Benchmark for AlSbI6 (C2/m)

### Volume
| source | value | notes |
|---|---|---|
| experiment | 43.04 Å³/atom | diffraction |
| PET-OMat-S+D3(BJ) (machine-learned potential) | 41.42 Å³/atom | calculated |
| HSE06+D3 | 46.17 Å³/atom | calculated |
| r2SCAN+D4 | 43.78 Å³/atom | calculated |
| r2SCAN+rVV10 | 42.19 Å³/atom | calculated |
| rev-vdW-DF2 | 41.79 Å³/atom | calculated |
| r2SCAN+D3(BJ) | 43.02 Å³/atom | calculated |
| vdW-DF-C09 | 40.18 Å³/atom | calculated |